First-principles data

According to r2SCAN+rVV10, CuTeI in P4122 has a cell volume per atom of 29 Å³ per atom.
According to r2SCAN+rVV10, Cs2AgNbSe4 in Fddd has a cell volume per atom of 34 Å³ per atom. In experiments on it, the volume is 34.89 Å³/atom (diffraction).
At the r2SCAN+U level, Ca4MnO5 in P2_1/m shows a cell volume per atom of 13 Å³ per atom.
At the r2SCAN+rVV10 level, LuHBr2 in R3m shows a cell volume per atom of 21 Å³ per atom.
At the r2SCAN+rVV10 level, BiAl2AsO6 in R3 shows a cell volume per atom of 13 Å³ per atom.
At the HSE level, AgBiTe2 in R-3m shows a cell volume per atom of 29 Å³ per atom. In experiments on AgBiTe2 (P-3m1), the volume is 29.89 Å³/atom (diffraction).
At the r²SCAN level, Mg5N3Br in P-6m2 shows a cell volume per atom of 15 Å³ per atom.
At the GGA-PBE level, SmRu in Pnma shows a cell volume per atom of 24 Å³ per atom.
According to GGA-PBEsol, PbHgF6 in R-3 has a cell volume per atom of 17 Å³ per atom.
At the GGA-PBE level, Yb2NiSi in R3m shows a cell volume per atom of 25 Å³ per atom.
At the r²SCAN level, GdPd2Pb in Fm-3m shows a cell volume per atom of 20 Å³ per atom.
According to HSE, TeO2 in P2_1 has a cell volume per atom of 16 Å³ per atom. Measurements on TeO2 (P41212) find a volume of 14.70 Å³/atom (diffraction).
At the r²SCAN level, LuBO3 in P2_1/c shows a cell volume per atom of 10 Å³ per atom. In the lab, LuBO3 (R-3c) shows a volume of 11.31 Å³/atom (diffraction).
At the r2SCAN+U level, Fe3GeO6 in Cc shows a cell volume per atom of 11 Å³ per atom.
According to r²SCAN, beta-Nb2N has a cell volume per atom of 13 Å³ per atom.
According to r²SCAN, RbFeIBr2 in Cm has a cell volume per atom of 42 Å³ per atom.
According to HSE06+D3, Li2ZrI6 in R-3 has a cell volume per atom of 32 Å³ per atom.
At the r²SCAN level, HgIBr in Cmc2_1 shows a cell volume per atom of 39 Å³ per atom.
At the HSEsol level, LiBeAs in P4/nmm shows a cell volume per atom of 14 Å³ per atom. When it is measured, the volume is 14.57 Å³/atom (diffraction).
At the r2SCAN+D4 level, TeClF5 in P-1 shows a cell volume per atom of 18 Å³ per atom.
According to GGA-PBE, CrOBr in Pmmn has a cell volume per atom of 20 Å³ per atom. When it is measured, the volume is 17.40 Å³/atom (diffraction).
At the GGA-PBE level, pyrite-type SnO2 in Pa-3 shows a cell volume per atom of 12 Å³ per atom. As measured, SnO2 (P42/mnm) has a volume of 11.92 Å³/atom (diffraction).
At the GGA-PBE level, Ho2Nb2Ru7Ge6 in Fmmm (no spin) shows a cell volume per atom of 16 Å³ per atom.
According to GGA-PBE, LiCaNi3In in P6_3mc has a cell volume per atom of 16 Å³ per atom.
At the r²SCAN level, Gd2Ru5Ga9 in I4/mmm shows a cell volume per atom of 16 Å³ per atom.
At the r²SCAN level, NaSrSb in P-62m shows a cell volume per atom of 32 Å³ per atom.
According to r²SCAN, Sr2CrMoO6 in Fm-3m has a cell volume per atom of 12 Å³ per atom.
According to r2SCAN+rVV10, RbKAu2S6 in C2 has a cell volume per atom of 26 Å³ per atom.
According to r2SCAN+U, Ni3TeO6 in P1 has a cell volume per atom of 11 Å³ per atom. In experiments on Ni3TeO6 (R3), the volume is 10.34 Å³/atom (diffraction).
According to r²SCAN, CaNb2O4 in Pmc21 has a cell volume per atom of 13 Å³ per atom. When CaNb2O4 (Pbcm) is measured, the volume is 12.55 Å³/atom (diffraction).
According to r²SCAN, EuZnSbH in P4/nmm has a cell volume per atom of 20 Å³ per atom.
According to GGA-PBE, AlB4O6N in F-43m has a cell volume per atom of 8 Å³ per atom.